First-principles data

orthorhombic W₂SeO₉ [Cmmm, No. 65]; MACE-MPA-0 (machine-learned potential); cell volume per atom: 15 Å3/atom
CsPbHBr2 [P4/mmm]; PBE+D3; heat of formation: -1.2 eV/atom
hexagonal Ni₂In [P6₃/mmc, No. 194], at 6 GPa; DFT (PBEsol); cell volume per atom: 13 Å3/atom; vs experimental value: Ni2In (P63/mmc) at ambient pressure: volume 12.97 Å³/atom (diffraction)
ilmenite AgBiO₃; r2SCAN meta-GGA; calculated E_gap: 0.0 eV; vs experimental value: optical gap 0.8 eV (diffuse reflectance)
orthorhombic LiAs [P2₁2₁2₁, No. 19], at 3 GPa; DFT (PBEsol); cell parameter a: 5.175 Å; crystal density: 4.106 g/cc; mean NN distance: 2.530 Å; average distance from the Li site to its first coordination shell: 2.695 Å; vs experimental value: LiAs (monoclinic, P21/c) at ambient pressure: density 3.77 g/cm³ (X-ray)
tetragonal Fe₉Co₅Ni₂ [P4/mmm, No. 123]; DFT (PBEsol); magnetic moment per atom: 2.1 μB per atom
ScAl3N4 [Cm], +1% biaxial strain in the (100) plane; DFT (PBE); electron effective mass m*: 0.31 m0
rhombohedral MgCoTi₂O₆ [R3, No. 146], +3.6% uniaxial strain along [1-100], other dimensions held; DFT (PBE); magnetic moment per atom: 0.3 μB per atom